ZrTaFe3Co (R3m, #160) was studied in MS-PBEl, where its total magnetic moment per atom equals 0.0 μB/atom.
Within PBEsol, KRb5Ag2Br4 (C2/m) (-0.75% uniaxial strain along [100]) (remark: doubtful) is found to have an orientationally averaged effective hole mass (harmonic average) of 1.473 m_0.
PN2F5 (P1) was studied in r2SCAN+D3(BJ) (remark: doubtful), where its electron effective mass equals 2.89 m_0.
Nb4B2SnSe (P-6m2) was studied in MACE-MPA-0 (machine-learned potential), where its C44 equals 84.41 GPa, its Voigt-Reuss-Hill Poisson ratio ν_VRH equals 0.263, its polycrystalline P-wave velocity equals 5.668 km/s, its shear sound speed (polycrystalline) equals 3.216 km/s and its θ_D from the mean sound velocity equals 424.9 K.
Within MACE-MPA-0 (machine-learned potential), CaCoGa6 (P4/mmm) is found to have an E_f of -0.3 eV per atom.
Be2Cd3SSe4 (Imm2, #44) was studied in PET-MAD-S 1.6+D3(BJ) (machine-learned potential), where its minimum optical phonon frequency ω_min at the Γ point (imaginary modes negative) equals 41.13 cm-1.
NpPd2Si2 (I4/mmm, #139) (+1.2% (110) biaxial strain) was studied in PBEsol (remark: not the ground state), where its total magnetic moment per atom equals 0.8 μB/atom.
Ta2Re4Mo (C2/m) was studied in PBEsol, where its E_f equals -0.1 eV per atom.
Within vdW-DF-cx, rhombohedral ScCuO2 is found to have a calculated smallest direct gap of 2.344 eV. As measured, ScCuO2 (R-3m) has an optical gap of 3.88 eV (3-layer polytype, powder, UV-vis absorption spectra).
AuS2Cl (C222_1, #20) (under uniaxial strain of -1% in the [100] direction) was studied in r2SCAN, where its orientationally averaged effective hole mass (harmonic average) equals 1.510 m_0.
Ba2SBr2 (R-3m, #166) (cell parameters taken from Pb2SBr2) was studied in LDA, where its B_0 equals 70 GPa.
TiRuNi2Ge2 (P4mm, #99) was studied in r2SCAN, where its minimum optical phonon frequency ω_min at the Γ point (imaginary modes negative) equals 68.01 cm-1.
Within rVV10, C3H5N9 (P-1) (at 3 GPa) (remark: doubtful) is found to have an orientationally averaged effective hole mass (harmonic average) of 4.530 m_0.
Within MACE-MPA-0 (machine-learned potential), Cs2PtSb2 (Cmcm, #63) is found to have a B_0 of 17 GPa.
Within PBEsol+DMFT, Hf4MnCu (P4/mmm, #123) is found to have a largest screened d-shell local moment in the paramagnetic phase of 0.857 Bohr magnetons, a max. instantaneous d moment of 1.986 Bohr magnetons and a quasiparticle mass enhancement of 1.408.
Mn3GaVSe8 (R3m) was studied in r2SCAN (remark: doubtful: it includes the strain energy of another functional's geometry), where its E_f equals -0.7 eV per atom.
Ag2MgSnS4 (Ama2) was studied in SevenNet-l3i5 (machine-learned potential), where its B_0 equals 49 GPa.
Within HSE06+D3, C8H9NOS (P-1, #2) (pressure: 1.5 GPa) (remark: doubtful) is found to have an electron effective mass of 3.48 m_0.
Within LDA, Cs2SnCl3Br (I4mm, #107) is found to have an orientationally averaged effective hole mass (harmonic average) of 0.155 m_0.
Within HSE06, SbAuF6 (R-3, #148) (cell parameters taken from RuAuF6) is found to have a calculated energy band gap of 1.9 eV.
SnSi3As4S4 (P1) was studied in r2SCAN+D3(BJ) (remark: doubtful: it includes the strain energy of another functional's geometry), where its E_f equals -0.3 eV per atom.
Within evGW@r2SCAN, LiBa4TaNb2O12 (I4/mmm) is found to have a calculated smallest direct gap of 4.873 eV.
Within PET-OMat-S (machine-learned potential), Pt2Al (Pnma, #62) (+1.5% (100) biaxial strain) is found to have a volume per atom of 15 Å^3/atom.
Within HSE06, CaIr2In7 (I4/mmm, #139) is found to have an E_f of -0.3 eV per atom.